Calculated properties

Q: What does HSE06 give for BaAs2O6 (C2/c, no. 15) (uniaxially strained by -1.5% along [001])?
A: The computed bandgap energy is 5.09 eV.

Task: estimate the BEEF-vdW result for CeIr3 (R-3m) (+1.6% uniaxial strain along [11-20]).
Answer: volume per atom 18.4 Å³/atom
Experimentally, unstrained CeIr3 (R-3m) has a volume of 17.65 Å³/atom (diffraction).